Calculated properties

In2Sc3BN6 [Pm] by PBEsol (remark: doubtful) => harmonic mean of the directional hole effective masses 0.709 m_e
TiCo2Ge [Pm-3m] by SOGGA => net magnetization 0.43 μB/atom [measured: TiCo2Ge (Fm-3m): saturation moment per atom = 0.4975 μB (polycrystal, 2 K, SQUID-VSM saturation magnetization)]
LaCr2SiGeC [P4mm] by r2SCAN => polycrystalline shear wave velocity 3.869 km s⁻¹, Debye characteristic temperature from elastic data 511.7 K
C6Br4O6Ru2 [C2/m] by optB88-vdW => calculated minimum vertical band gap 2.275 eV
C6H6 [Pbca], +1.5% biaxial strain in the (010) plane by r2SCAN+D3(BJ) => CBM effective mass 1.75 m_e
thortveitite-type Sc2Ge2O7 [C2/m], at 9 GPa by HSE06 => energy at which optical absorption first reaches 10 per micrometre 7.195 eV, reflectance at 589 nm 7.919 %, index of refraction at 589 nm 1.783, extinction coefficient at 589 nm 0.000, index of refraction at 193 nm 2.110, extinction coefficient at 193 nm 0.000 [measured: Sc2Ge2O7 (C2/m) at ambient pressure: refractive index = 1.847]
NbReSe4 [Pm] by r2SCAN+D3(BJ) => harmonic mean of the directional hole effective masses 1.018 m_e, shear modulus (VRH average) 33.82 GPa, Hill Young's modulus EH 82.98 GPa, VRH Poisson's ratio 0.227
NbMo2S3Te2Se [Cm] by r2SCAN+D3(BJ) => D_calc 6.165 g/cm³, mean nearest-neighbour (NN) spacing 2.485 Å, length of lattice vector a 13.17 Å, b-axis length 3.379 Å, length of lattice vector c 10.18 Å, conventional unit cell angle β 121.8 degrees